First-principles data

Calculations on GeSi$_4$ (No. 166) (-1.5% (0001) biaxial strain) with PBEsol yield a calculated bandgap energy of 0.35 eV. As measured, Si0.8Ge0.2 (alloy, amorphous) has an optical gap of 1.62 eV (film, hydrogenated (a-Si1-xGex:H), glow discharge).
With PBEsol, we obtain for GeSi3 (P3m1) (at 1 GPa) (remark: without LO-TO splitting) a highest Γ-point phonon frequency of 496 cm⁻¹. Measurements on Si0.75Ge0.25 (diamond-type random alloy, Fd-3m) find a highest zone-centre phonon of 502 cm⁻¹ (film, 300 K, Raman scattering).